{"formula": "ordered Hg0.5Zn0.5O", "sg": "Cmmm, orthorhombic", "case": "(110) face, 6.1 Å film", "xc": "GGA-PBE", "surface formation energy [J m-2]": 0.24}
{"formula": "cubic zinc thioindate", "expt.": "volume = 21.21 Å³/atom (diffraction)", "xc": "SevenNet-0 (machine-learned potential)", "V/N [Å^3/atom]": 22.2}